DFT results

crystal, space group, case, method, computed VBM–CBM gap [eV], observed
ordered Ta1.5Nb1.5Pt, Pmm2, -, HSE06, 0.00, -
MgGaB4, Immm, -, r²SCAN, 0.00, -
Ca3GeO, Imma, [010] axis strained uniaxially by +1.5%, HSE06, 0.55, "unstrained Ca3GeO (Imma): band gap 0.8 eV (powder, diffuse reflectance)"
HfPd4Sn3, R-3m, -, r²SCAN-L, 0.00, -
Sc4FeCo, P4/mmm, -, BEEF-vdW, 0.00, -
C4H9NO4Se, Pc, -, HISS, 5.77, -
C14H12N2Se4, P-1, under 2 GPa pressure, r²SCAN+D3(BJ), 0.52, -
Nb4Al, Fmmm, [001] axis strained uniaxially by +1.5%, GGA-PBEsol, 0.00, -